Simulation summary

chalcopyrite silver indium diselenide (No. 122), (110) surface plane, 8.8 Å slab by PBE → computed VBM–CBM gap 1.0 eV; vs measured: bulk AgInSe2 (I-42d): band gap 1.18 eV
cubic dititanium carbide, (001) surface plane, 8.6 Å slab by PBE → surface formation energy 1.9 J/m²
TaNbN (No. 156), (11-20) surface plane, 6.2 Å slab by PBEsol → average distance from each atom to its closest neighbor 2.075 Å, slab thickness between the outermost nuclei 4.611 Å, minimum distance between any two atoms 2.019 Å
beta-tin-type indium(III) antimonide (No. 119), (100) surface plane, 8.7 Å slab by PBEsol → surface formation energy 0.4 J/m²
ordered Sn0.5Si0.5O2 (No. 65), (010) surface plane, 6.5 Å slab by PBE → electron affinity χ 5.9 eV
ZrTiO4 (P21/m), (010) surface, 3.8 Å film by HSEsol → electron affinity χ 3.0 eV
GaAlNAs (P3m1), (11-20) surface, 3.5 Å film by LDA → computed VBM–CBM gap 2.1 eV
tantalum(V) oxide (Ta2O5) (No. 59) by r2SCAN → volume 14 Å³/atom; vs measured: Ta2O5 (Pmmm): volume 12.73 Å³/atom (diffraction)
MnFe2Ni3 (No. 10), (001) surface plane, 18.2 Å slab by PBEsol → average distance from each atom to its closest neighbor 2.437 Å, slab thickness between the outermost nuclei 16.32 Å, minimum distance between any two atoms 2.420 Å
HfNbCN (No. 160), neutral missing N atom (VN), 28-atom cell, μi = μi(pure element) by PBE → ΔEf 2.0 eV
HfTaNbC3 (No. 156), neutral interstitial H atom (H(i)), supercell of 24 atoms by WC → electronic DOS in a window of about ±0.4 eV centered on the Fermi energy 0.268 states/eV per atom
RuCo6 (No. 12) by PBEsol → unit-cell edge length a 7.860 Å, cell parameter along the b axis 3.494 Å, c-axis length 5.533 Å, mass density 10.03 g/cm³, average distance from each atom to its closest neighbor 2.439 Å, lattice angle β of the conventional cell 97.90 deg
palladium diselenide (PdSe2) (No. 205), neutral Pd-on-Se antisite defect (PdSe), supercell size: 24 atoms, chemical potential limit: Pd-rich by PBE → ΔEf 0.4 eV
copper germanium selenide (Cu2GeSe3) (No. 9), neutral Cu-on-Ge antisite defect (CuGe), supercell of 36 atoms by r2SCAN+D3(BJ) → computed electronic gap between occupied and empty levels 0.000 eV
cubic barium tin oxide (No. 221) by HSE06@PBE → computed maximum bandgap in the neighbourhood of the Fermi energy 2.508 eV, computed electronic gap between occupied and empty levels 2.508 eV; vs measured: band gap 3.17 eV (cubic perovskite, single crystal, 5 K, optical absorption)
PtNi6 (No. 12), (100) surface plane, 15.0 Å slab by MEAM (force field) → surface formation energy 1.7 J/m²
MgCd2Se3 (No. 156) by PBE0@PBE → computed maximum bandgap in the neighbourhood of the Fermi energy 2.475 eV, computed electronic gap between occupied and empty levels 2.475 eV
KLaO2 (No. 166), substitutional Zr on the La site (ZrLa), 25% Zr doping by r2SCAN → computed maximum bandgap in the neighbourhood of the Fermi energy 3.442 eV, computed electronic gap between occupied and empty levels 0.000 eV
GeBiSbTe4, substitutional B on the Ge site (BGe) in a sheet, 1 in every 4 substituted by LDA (remark: doubtful) → E_vac − EF 4.7 eV
ZrTe2 (P-3m1), sheet, 1 layer by PBE+D3(BJ) → electronic DOS in a window of about ±0.2 eV centered on the Fermi energy 0.343 states/eV per atom
Td-tantalum iridium telluride, two-dimensional (2D) nanosheet, N = 2 layers by r2SCAN+D3(BJ) → computed VBM–CBM gap 0.0 eV
Hf3SnSi2Ge2O16 (No. 25) by PBEsol → mass density 7.346 g/cm³, average distance from each atom to its closest neighbor 1.867 Å, unit-cell edge length a 6.415 Å, cell parameter along the b axis 6.533 Å, c-axis length 5.995 Å, mean nearest-neighbour (NN) distance of tin for a coordination number of 6 2.060 Å
Pb3SnO4 (Pm), sheet, 2 layers by PBE+D3(BJ) → computed direct gap Eg,dir 1.711 eV
ordered CoGe0.125Si0.875 (No. 146), substitutional Ru on the Co site (RuCo) (site 3 of 4), 6.25% Ru doping by PBE → unit-cell edge length a 6.322 Å, c-axis length 15.57 Å, mean dopant–neighbour distance over the 13 closest atoms 2.605 Å, ΔV_atom/V_atom 1.531 %
lanthanum yttrium oxide (LaYO3) (No. 156), (11-20) surface plane, 5.7 Å slab by PBE → ionization potential 3.8 eV
tetragonal zirconium oxide, (100) surface plane, 14.3 Å slab by PBE0@PBE → ionization potential 7.3 eV
InGa2P2As (No. 44), (100) surface plane, 6.1 Å slab by PBE → surface formation energy 0.6 J/m²
FeCoPd2 (Pmmm), (110) surface, 8.8 Å film by r2SCAN → E_vac − EF 4.7 eV
AgCuAl (No. 12), (100) surface plane, 13.1 Å slab by LDA → electronic DOS in a window of about ±0.2 eV centered on the Fermi energy 0.316 states/eV per atom
PdNi (No. 59), (001) surface plane, 10.8 Å slab by PBE → average distance from each atom to its closest neighbor 2.534 Å, slab thickness between the outermost nuclei 9.220 Å, minimum distance between any two atoms 2.504 Å
ordered MoS0.5Se1.5 (No. 156), neutral missing Mo atom (VMo) (next to 3 S and 3 Se), supercell of 24 atoms by PBE+rVV10L (remark: doubtful) → total magnetization of the cell 0.307 μ_B, maximum spin magnetic moment on a single atom 0.061 μ_B
hexagonal CdH2O2, two-dimensional (2D) nanosheet, N = 4 layers by r2SCAN → electron affinity χ 2.1 eV